DFT results

- 4H-barium manganese trioxide: r2SCAN meta-GGA maximum local moment m$_{max}$ 2.43 μ_B, magnetisation μ$_{0M}$ 0.00 T, energy of the lowest non-ferromagnetic order relative to the ferromagnetic state -88 meV per magnetic atom [lab value: BaMnO3 (P63cm): ordered moment = 1.31 μB (for Mn, at 1.7 K, by neutron diffraction, on a powder)]
- Pb2RuIrO7 (Imma): r2SCAN meta-GGA maximum local moment m$_{max}$ 0.80 μ_B, magnetisation μ$_{0M}$ 0.00 T, magnitude of the spin polarisation P at the Fermi energy 0.00 %, energy of the lowest non-ferromagnetic order relative to the ferromagnetic state -9 meV per magnetic atom
- GdBi$_{7}$MnGe$_{7}$Te$_{20}$ (Cm): r2SCAN+rVV10 (remark: the magnetic order is undecided) maximum local moment m$_{max}$ 7.08 μ_B
- Ag$_{21}$Cu$_{3}$Si$_{7}$BO$_{32}$ (R3): r2SCAN meta-GGA maximum local moment m$_{max}$ 0.63 μ_B, magnetisation μ$_{0M}$ 0.13 T, magnitude of the spin polarisation P at the Fermi energy 58 %, energy of the lowest non-ferromagnetic order relative to the ferromagnetic state 6 meV per magnetic atom
- ScZr$_{2}$Te$_{2}$ (I4/mmm): r2SCAN+rVV10 (remark: the magnetic order is undecided) maximum local moment m$_{max}$ 0.16 μ_B, magnetisation μ$_{0M}$ 0.05 T, magnitude of the spin polarisation P at the Fermi energy 32 %, energy of the lowest non-ferromagnetic order relative to the ferromagnetic state 1.1 meV per magnetic atom
- KAg$_{3}$GaTa$_{3}$O$_{12}$ (R-3): r2SCAN meta-GGA maximum local moment m$_{max}$ 0.32 μ_B, magnetisation μ$_{0M}$ 0.10 T, magnitude of the spin polarisation P at the Fermi energy 100 %, energy of the lowest non-ferromagnetic order relative to the ferromagnetic state 5 meV per magnetic atom
- Co7Al11 (R-3m): r2SCAN meta-GGA (remark: the magnetic order is undecided) maximum local moment m$_{max}$ 0.54 μ_B, magnetisation μ$_{0M}$ 0.00 T, magnitude of the spin polarisation P at the Fermi energy 0.00 %, energy of the lowest non-ferromagnetic order relative to the ferromagnetic state -1 meV per magnetic atom
- WCoB (C2/m): r2SCAN meta-GGA maximum local moment m$_{max}$ 0.74 μ_B, magnetisation μ$_{0M}$ 0.00 T, magnitude of the spin polarisation P at the Fermi energy 0.00 %, energy of the lowest non-ferromagnetic order relative to the ferromagnetic state -15.2 meV per magnetic atom
- Y$_{3}$Ni (Cmcm): r2SCAN meta-GGA maximum local moment m$_{max}$ 0.13 μ_B, magnetisation μ$_{0M}$ 0.13 T, magnitude of the spin polarisation P at the Fermi energy 18 %, energy of the lowest non-ferromagnetic order relative to the ferromagnetic state 18 meV per magnetic atom
- Th$_{2}$Fe$_{2}$I (P6$_{3}$/mmc): r2SCAN meta-GGA (remark: the magnetic order is undecided) maximum local moment m$_{max}$ 2.27 μ_B, magnetisation μ$_{0M}$ 0.00 T, magnitude of the spin polarisation P at the Fermi energy 0.00 %, energy of the lowest non-ferromagnetic order relative to the ferromagnetic state -2 meV per magnetic atom
- Ag$_{8}$MgAl$_{7}$O$_{16}$ (R-3m): r2SCAN meta-GGA (remark: the magnetic order is undecided) maximum local moment m$_{max}$ 0.06 μ_B, magnetisation μ$_{0M}$ 0.03 T, magnitude of the spin polarisation P at the Fermi energy 55 %, energy of the lowest non-ferromagnetic order relative to the ferromagnetic state 2 meV per magnetic atom
- BiFeO3 (R-3): r2SCAN+U+rVV10 maximum local moment m$_{max}$ 4.01 μ_B, magnetisation μ$_{0M}$ 0.00 T, energy of the lowest non-ferromagnetic order relative to the ferromagnetic state -11 meV per magnetic atom [lab value: BiFeO3 (R3c): saturation magnetisation = 0.0013 T (298 K, approximate, epitaxial film of an antiferromagnet); BiFeO3 (rhombohedrally distorted perovskite, R3c): ordered moment = 4.11 μB (single crystal, for Fe)]
- Mn$_{6}$TiO$_{8}$ (Fm-3m): r2SCAN meta-GGA maximum local moment m$_{max}$ 4.17 μ_B, magnetisation μ$_{0M}$ 0.00 T, energy of the lowest non-ferromagnetic order relative to the ferromagnetic state -101 meV per magnetic atom
- ZrV26 (Im-3m): r2SCAN meta-GGA maximum local moment m$_{max}$ 1.18 μ_B, magnetisation μ$_{0M}$ 0.00 T, magnitude of the spin polarisation P at the Fermi energy 0.00 %, energy of the lowest non-ferromagnetic order relative to the ferromagnetic state -36 meV per magnetic atom
- ZnNiP$_{2}$S$_{6}$ (P2$_{1}$/c): r2SCAN+rVV10 maximum local moment m$_{max}$ 1.43 μ_B, magnetisation μ$_{0M}$ 0.00 T, energy of the lowest non-ferromagnetic order relative to the ferromagnetic state -9 meV per magnetic atom
- LaCu$_{3}$O$_{4}$ (Pm-3n): r2SCAN meta-GGA maximum local moment m$_{max}$ 0.38 μ_B, magnetisation μ$_{0M}$ 0.00 T, magnitude of the spin polarisation P at the Fermi energy 0.00 %, energy of the lowest non-ferromagnetic order relative to the ferromagnetic state -10 meV per magnetic atom
- MnHfN (P2$_{1}$/m): r2SCAN meta-GGA maximum local moment m$_{max}$ 3.23 μ_B, magnetisation μ$_{0M}$ 0.00 T, magnitude of the spin polarisation P at the Fermi energy 0.00 %, energy of the lowest non-ferromagnetic order relative to the ferromagnetic state -10 meV per magnetic atom
- Co2NbAl (I4/mmm): r2SCAN meta-GGA maximum local moment m$_{max}$ 1.24 μ_B, magnetisation μ$_{0M}$ 0.44 T, magnitude of the spin polarisation P at the Fermi energy 100 %, energy of the lowest non-ferromagnetic order relative to the ferromagnetic state 73 meV per magnetic atom [lab value: Co2NbAl (Fm-3m): saturation moment per atom = 0.3375 μB; Co2NbAl (Fm-3m): ordered moment = 0.67 μB (for Co)]
- CeTbSe$_{3}$ (R3c): r2SCAN meta-GGA (remark: 4f moments left out) maximum local moment m$_{max}$ 1.02 μ_B, magnetisation μ$_{0M}$ 0.00 T, energy of the lowest non-ferromagnetic order relative to the ferromagnetic state -0.6 meV per magnetic atom
- Ni$_{6}$HgIn (P-6m2): r2SCAN+rVV10 maximum local moment m$_{max}$ 0.47 μ_B, magnetisation μ$_{0M}$ 0.28 T, magnitude of the spin polarisation P at the Fermi energy 68 %, energy of the lowest non-ferromagnetic order relative to the ferromagnetic state 4 meV per magnetic atom
- NiAl$_{16}$Hf$_{7}$O$_{40}$ (P1): r2SCAN0 maximum local moment m$_{max}$ 2.14 μ_B, magnetisation μ$_{0M}$ 0.07 T
- GeMoO$_{2}$(PO$_{4}$) (P2$_{1}$/c): r2SCAN+U+rVV10 maximum local moment m$_{max}$ 1.63 μ_B, magnetisation μ$_{0M}$ 0.00 T, energy of the lowest non-ferromagnetic order relative to the ferromagnetic state -64 meV per magnetic atom
- Ca$_{7}$BeNb$_{8}$F$_{48}$ (P1): HSE06 hybrid DFT (remark: the magnetic order is undecided) maximum local moment m$_{max}$ 0.49 μ_B, magnetisation μ$_{0M}$ 0.04 T, energy of the lowest non-ferromagnetic order relative to the ferromagnetic state -2 meV per magnetic atom
- FeNi$_{2}$Te (Cmcm): r2SCAN meta-GGA maximum local moment m$_{max}$ 3.16 μ_B, magnetisation μ$_{0M}$ 0.78 T, magnitude of the spin polarisation P at the Fermi energy 24 %, energy of the lowest non-ferromagnetic order relative to the ferromagnetic state 11 meV per magnetic atom